Sc₆Te₂Se in C2/m; r2SCAN; lattice constant a 11.53 Å; lattice constant b 3.856 Å; lattice constant c 9.246 Å
ordered Hf₀.₅Zr₂.₅In₂ in P4/mmm; r2SCAN+SOC (remark: doubtful: it includes the strain energy of another functional's geometry); formation energy -0.36 eV/atom
ScYSe₂ in P4/mmm, neutral interstitial Y, 32 atoms/cell; r2SCAN+D3(BJ)-ATM+SOC (remark: doubtful: a label or description may not fit the structure that was computed); density of states within about 0.4 eV of the Fermi level 0.497 states/eV per atom
scheelite NbGdO₄, (001) surface, 5.5 Å thin film; HSE06; theoretical band gap 5.74 eV; vs lab value: bulk NbGdO4 (monoclinic fergusonite, C2/c): band gap = 4.93 eV (powder, UV-vis diffuse reflectance)